Calculated properties

With HSE06, we obtain for Ca4N2ClI (R-3m) a lattice parameter along the a axis of 3.733 Å, a lattice constant c of 41.72 Å, a mass density of 3.471 g/cm3 and an average nearest-neighbor distance ⟨dNN⟩ of 2.635 Å. With LDA, we obtain for Sc3Li4 (I4/mmm) an electronic density of states near the Fermi level (within about 0.2 eV) of 1.149 states/eV per atom. Calculations on tetragonal YNbSe4 (I41/a, tetragonal) (P = 6 GPa) with HSE12s yield a theoretical direct band gap of 0.974 eV. Measurements on LaGaO3 (Pnma) find a bulk modulus of 165 GPa (second-order Birch-Murnaghan fit to published V-P data). Calculations on orthorhombic lanthanum gallate (Imma, orthorhombic) with PBEsol yield a K0 of 179 GPa.